DFT results

Formula  Space group  Case  Method  Computed band gap E_g [eV]  experimental value
In2Ga2PSb3  P3m1  using the In2Ga2AsSb3 cell parameters  HSE06  0.0  -
PdNi3 intermetallic  I4/mmm  -  optB88-vdW  0.0  -
aluminum niobium fluoride (AlNbF8)  Amm2  -  GW (G₀W₀@HSE06)  10.0  -
tin gallium sulfide (SnGa4S7)  Pc  -  revM06  4.9  band gap = 3.1 eV
Ba3ZrTi2O9  Amm2  at 3 GPa  r²SCAN-L  2.2  -
tantalum phosphide (TaP)  I4_1md  +1.6% [110] uniaxial strain, lateral dimensions fixed  PBEsol  0.0  unstrained TaP (I41md): band gap = 0 eV (metallic, no gap)
Te2O3F2  P-1  uniaxial strain ε = +3.6% along [100]  HSE06+D3(BJ)  4.7  -
V5W3 intermetallic  P4/mmm  -  MN15-L  0.0  -
Sc3YGaN5  Imm2  -  MN15  2.9  -
VCd intermetallic  P2_1/m  -  PBEsol  0.0  -
iron cobalt germanide (Fe2CoGe)  P4/mmm  -  HSE06  0.0  -
TiCo  Pm-3m  -  GW (G₀W₀@PBEsol)  0.0  band gap = 0 eV (a metal, no gap)
rhodium nitride (RhN2)  Pnnm  uniaxial strain ε = +1.6% along [010]  BLYP  0.0  -
Ti5Ta intermetallic  P-62m  uniaxial strain ε = -1.2% along [0001]  r²SCAN  0.0  -
C9H3BCl4F2N2  P-1  P = 1.5 GPa  HISS  2.2  -
Pu2Pt2Pb  P4/mbm  -  PBEsol  0.0  -
sodium zinc tin selenide (Na2ZnSnSe4)  I-42m  -  r²SCAN  2.0  -
HfTi3CN2  P1  uniaxial strain ε = -2.4% along [100]  PBEsol  0.0  -
CrRu2Rh6 intermetallic  C2/m  ε_biax = +2.4% in the (001) plane  r²SCAN  0.0  -
Zn3STe2  Imm2  -  r²SCANh  2.1  -
C3H3N7S3  P-1  -  TASK  1.2  -
yttrium scandium gallium nitride (Y2ScGaN4)  Pmm2  using the Y2ScInN4 cell parameters  r²SCAN  1.1  -
Mg3Si2GeP6  C2  -  HSE06  1.3  -
CsIrF6  R-3m  -  HSE06  1.9  -
C26H16O2  P2_1/c  (010) in-plane biaxial strain of +3%, no out-of-plane cell relaxation  non-SCC DFTB+LJ (tight binding)  2.5  -
Ni3AuC  Pm-3m  on the lattice of Ni3AuO  SOGGA  0.0  -
cesium cadmium zinc fluoride (Cs2CdZnF6)  P4/mmm  P4/mmm configuration, 67% heteroatomic pairs  HSE06  5.6  -
PbZrO3  Pbam  +1% biaxial strain in the (001) plane  PBEsol  2.6  -
Mg2Hg3S4Se  I-4m2  -  PBE0  2.1  -
AlSiTe3  C2/m  using the InSiTe3 cell parameters  evGW0@PBEsol  1.8  -
orthorhombic KCNS  -  -  WC  3.9  -
ZrNiSi3  Cmmm  at 6 GPa  MS0  0.0  -